Calculated properties

- MoCo$_4$Ga$_3$ [I4/mmm, no. 139]: WC DOS near E$_F$ (about ±0.2 eV) 0.445 states/eV per atom, spin polarization ratio near the Fermi energy 50.21 %, largest local magnetic moment (spin contribution) 0.752 Bohr magnetons
- Sr2AuZn [P21/m], on the lattice of Sr2RhZn: DFT-PBEsol DOS near E$_F$ (about ±0.2 eV) 0.595 states/eV per atom
- Zr$_3$Ti$_3$Sn$_2$Si [P$\bar{6}$2m, no. 189]: DFT (LDA) DOS near E$_F$ (about ±0.2 eV) 0.566 states/eV per atom
- Tl$_2$LiMnH$_6$ [P$\bar{3}$m1, no. 164]: DFT-PBEsol DOS near E$_F$ (about ±0.2 eV) 0.313 states/eV per atom, spin polarization ratio near the Fermi energy -99.84 %, largest local magnetic moment (spin contribution) 2.050 Bohr magnetons, magnetocrystalline anisotropy energy (positive for an easy axis) 0.017 meV atom⁻¹, MAE per unit volume (positive for easy-axis anisotropy) 0.236 MJ/m³, orbital magnetic moment of the most magnetic element -0.008 Bohr magnetons
- Hf$_3$CoO [Cmcm, no. 63]: DFT-HSE06 DOS near E$_F$ (about ±0.2 eV) 0.342 states/eV per atom
- ordered Ge$_{0.5}$Sn$_{0.5}$TaC [I$\bar{4}$m2, no. 119]: DFT-r2SCAN DOS near E$_F$ (about ±0.2 eV) 0.776 states/eV per atom
- ordered Rb$_{0.5}$Na$_{0.5}$O$_3$ [C2/m, no. 12]: rMS-RPBEl DOS near E$_F$ (about ±0.2 eV) 1.544 states/eV per atom
- Sr$_2$Ni$_3$Sb$_4$ [P$\bar{4}$m2, no. 115]: PBEsol+SOC DOS near E$_F$ (about ±0.2 eV) 0.499 states/eV per atom
- V$_2$Se$_3$ [C2/m, no. 12], uniaxial [010] strain of +1.6%: r2SCAN+D3(BJ) (remark: doubtful: the average over energy may be far from the value at the Fermi level itself, and can even change the other way) DOS near E$_F$ (about ±0.2 eV) 0.395 states/eV per atom
- Hf$_5$AgIn$_4$ [P4/mmm, no. 123]: DFT-r2SCAN DOS near E$_F$ (about ±0.2 eV) 0.558 states/eV per atom
- Ni$_3$Au$_2$AgSb$_2$ [Amm2, no. 38]: DFT-PBEsol DOS near E$_F$ (about ±0.2 eV) 0.510 states/eV per atom
- LaPt$_4$CuGa$_2$ [C2/m, no. 12], (001) biaxial strain, ε = +1.5%: DFT-PBEsol (remark: doubtful: it relaxed to a cell whose proportions differ from the given one's by over 8%) DOS near E$_F$ (about ±0.2 eV) 0.453 states/eV per atom, strain energy E$_s$ 6.322 meV atom⁻¹, direction-averaged in-plane stress σ$_{ip}$ (positive for tension) 4.045 GPa
- Au$_4$CuIn [F$\bar{4}$3m, no. 216]: PBEsol+SOC DOS near E$_F$ (about ±0.2 eV) 0.390 states/eV per atom
- Ti6RuTeSe [P-6]: DFT-HSE06 DOS near E$_F$ (about ±0.2 eV) 0.560 states/eV per atom
- UIrAl [P$\bar{6}$2m, no. 189]: HISS DOS near E$_F$ (about ±0.2 eV) 0.423 states/eV per atom, spin polarization ratio near the Fermi energy 9.14 %, largest local magnetic moment (spin contribution) 1.954 Bohr magnetons; vs expt.: ordered moment = 0.93 μB (for U, neutron diffraction)
- Co$_3$PdPt$_2$ [Amm2, no. 38], using the Co$_3$PdNi$_2$ cell parameters: DFT-r2SCAN DOS near E$_F$ (about ±0.2 eV) 0.573 states/eV per atom, spin polarization ratio near the Fermi energy -59.98 %, largest local magnetic moment (spin contribution) 2.052 Bohr magnetons
- YZr8 [P6/mmm]: DFT-HSE06 DOS near E$_F$ (about ±0.2 eV) 0.483 states/eV per atom
- NbMoS4, sheet, +4% biaxial strain in its plane: DFT-PBEsol DOS near E$_F$ (about ±0.2 eV) 0.447 states/eV per atom, strain energy E$_s$ 43.30 meV atom⁻¹, average in-plane stress σ$_{2D}$ (+ tensile, − compressive) 5.448 N/m
- AlB3As4 [R3m], +3% uniaxial strain along [1-100], other dimensions held: GFN1-xTB (tight binding) DOS near E$_F$ (about ±0.2 eV) 0.030 states/eV per atom, strain energy E$_s$ 8.708 meV atom⁻¹, σ$_{uniaxial}$ (tensile > 0) 6.124 GPa
- CrFe$_3$Te$_4$ [P$\bar{4}$3m, no. 215], (001) biaxial strain, ε = -3%: DFT-PBEsol DOS near E$_F$ (about ±0.2 eV) 1.302 states/eV per atom, spin polarization ratio near the Fermi energy -37.03 %, largest local magnetic moment (spin contribution) 2.044 Bohr magnetons, magnetocrystalline anisotropy energy (positive for an easy axis) 0.044 meV atom⁻¹, MAE per unit volume (positive for easy-axis anisotropy) 0.325 MJ/m³, orbital magnetic moment of the most magnetic element 0.124 Bohr magnetons
- delta-NbNi$_3$: SG4 DOS near E$_F$ (about ±0.2 eV) 0.649 states/eV per atom
- B2 TaRu [Pm$\bar{3}$m, no. 221], at 4.5 gigapascals: LAK DOS near E$_F$ (about ±0.2 eV) 1.494 states/eV per atom, average electron speed at the Fermi level 3.447 10⁵ m/s
- AgInGa5 [P4/mmm], +2.4% biaxial strain in the (110) plane, other dimensions held: DFT (LDA) DOS near E$_F$ (about ±0.2 eV) 0.390 states/eV per atom
- PdWS$_2$Se$_2$ [P$\bar{3}$m1, no. 164]: SCAN DOS near E$_F$ (about ±0.2 eV) 0.280 states/eV per atom